First-principles data

formula  symmetry  method  volume [Å³ per atom]  lab value
CrTiVTe4  Cm, monoclinic  DFT-r2SCAN  25.0  -
Nd2GeO5  P21/c, monoclinic  DFT-r2SCAN  14.5  -
boron nitride  Fmm2, orthorhombic  r2SCAN+rVV10  8.9  BN (F-43m): volume 5.91 Å³/atom (diffraction)
Fe3Pd4  C2/m  DFT-r2SCAN  13.9  -
Nb3Fe8Al  P3m1, trigonal  DFT-r2SCAN  13.4  -
Ca3Rh4Ga4  I-43m, cubic  DFT-PBEsol  19.6  -
Nb4GeC2  Cmcm, orthorhombic  DFT-r2SCAN  13.9  -
Sc2SiS  I41/amd  DFT-r2SCAN  19.2  -
cubic BaFeO3  Pm-3m, cubic  r2SCAN+U  12.4  BaFeO3 (R3m): volume 13.08 Å³/atom (293 K, diffraction)
AgZn2AlS4  I-4  DFT-r2SCAN  20.4  -
MgZn2-type ScRu2  -  DFT-r2SCAN  16.1  -
Co7Al3  P4/mmm, tetragonal  DFT-r2SCAN  11.3  -